Crystal  Symmetry  Case  Theory  Néel temperature from linear-response theory [K]  measured
BaReO<sub>3</sub>  Pm-3m  -  r2SCAN linear response, Monte Carlo  1125  -
β-iron selenide  P4/nmm  -  r2SCAN linear response, Monte Carlo  243  -
CsCoO2  Cmce  transition: Néel  r2SCAN linear response, Monte Carlo  375  Néel temperature 423.7 K (by muon-spin relaxation)
RbV2HS2  P4/mmm  transition: Néel  r2SCAN linear response, Monte Carlo  804  -
CsTiCl<sub>4</sub>  P4/mmm  -  r2SCAN linear response, Monte Carlo  62  -
SrVHO<sub>2</sub>  P4/mmm  transition: Néel  r2SCAN linear response, Monte Carlo  464  Néel temperature 378 K
AcMoO<sub>3</sub>  R-3c  -  r2SCAN linear response, Monte Carlo  693  -
Sr<sub>2</sub>Co<sub>2</sub>O<sub>5</sub>  Pmmm  -  r2SCAN linear response, Monte Carlo  668  SrCoO2.5 (Ima2): Néel temperature 537 K (by differential scanning calorimetry, on a polycrystal)
KCoF<sub>4</sub>  Cmcm  transition: Néel  r2SCAN linear response, Monte Carlo  239  -
KFeS2  C2/c  -  r2SCAN linear response, Monte Carlo  315  Néel temperature 250 K (single crystal, neutron diffraction)
Rb<sub>3</sub>MgPd<sub>2</sub>F<sub>9</sub>  P4/mmm  -  r2SCAN linear response, Monte Carlo  543  -
Ba2FeP2F  P-4m2  -  r2SCAN linear response, Monte Carlo  686  -
TiTc<sub>2</sub>O<sub>6</sub>  P4<sub>2</sub>/mnm  -  r2SCAN linear response, Monte Carlo  237  -
LiVOF  P4/mmm  transition: Néel  PBE+U linear response, Monte Carlo  227  -
vanadium phosphorus trisulfide  R-3  -  r2SCAN linear response, Monte Carlo  366  -
CoFeF<sub>6</sub>  P4/mmm  -  r2SCAN linear response, Monte Carlo  577  -